Computed values

GGA-PBEsol run on AlTaZrC (P3̄m1, #164) finished: ΔH_f = -0.62 eV atom⁻¹
GGA-PBEsol run on PbVS3 (Pm-3m) finished: theoretical energy gap = 0.00 eV
GGA-PBE run on YSc2Al2N5 (R-3m) finished: hole effective mass m_h* harmonically averaged over directions = 0.448 m_0
GGA-PBEsol run on Al₂Ni (Fm3̄m, #225) finished: cell volume per atom = 14.9 Å3/atom
GGA-PBEsol run on Be₂Na₂O₃ (P2₁/c, #14) finished: minimum first-shell coordination distance d_min of Na = 2.194 Å, longest Na–X distance (X = first-shell neighbor) = 2.311 Å
GLLB-SC run on Hf3ZrS5Se3 (Pm), +4.5% uniaxial strain along [100], other dimensions held finished: CBM effective mass = 0.59 m_0
GGA-PBE run on NiCu (Cmmm) (remark: doubtful) finished: average DOS within approximately ±0.2 eV of the Fermi level = 0.853 states/eV per atom
PBE0 run on Ta₂O₅ (ditantalum pentoxide) (Pbam, #55), -3% biaxial strain in the (001) plane, other dimensions held finished: theoretical E_g^dir = 5.182 eV; vs observed: unstrained Ta2O5 (Amm2): band gap 4.0 eV (powder, diffuse reflectance)
GGA-PBE run on V₄Mn₂Si₃Ge₂ (Ibam, #72) finished: total magnetic moment per atom = 0.46 μ_B/atom
GGA-PBEsol run on Fe₅Y (P6/mmm, #191), -2% biaxial strain in the (0001) plane finished: lattice parameter a = 4.799 Å, unit-cell edge length c = 3.928 Å, mass per unit volume = 7.803 g/cc, mean NN distance = 2.463 Å, minimum first-shell coordination distance d_min of Fe = 2.399 Å, longest Fe–X distance (X = first-shell neighbor) = 2.403 Å; vs observed: unstrained Fe5Y (P6/mmm): a = 4.87, c = 4.06 Å (diffraction)
GGA-PBE run on SnCdSeTe (P3m1, #156) finished: lowest q = 0 optical phonon frequency ν_opt (minus sign if imaginary) = 41.89 1/cm
r²SCAN run on Ni₂PdIrSi₂Ge₂ (Pm, #6), +1.5% biaxial strain in the (001) plane finished: theoretical energy gap = 0.00 eV
PBE+U run on Gd3Rh3Zn8 (Immm) finished: total magnetic moment per atom = 1.56 μ_B/atom
GFN1-xTB (tight binding) run on WSe₂ (tungsten(IV) selenide), nanosheet, -1.2% biaxial strain in its plane finished: total energy per atom referenced to zero strain = 4.123 meV atom⁻¹, average in-plane stress σ_2D (+ tensile, − compressive) = -1.744 N/m
DFT-LDA run on GaAlSb2 (R3m), -2% biaxial strain in the (0001) plane finished: theoretical energy gap = 0.48 eV
HSE06@PBE run on AlNO₄ (P3₂21, #154) finished: theoretical E_g^dir = 7.620 eV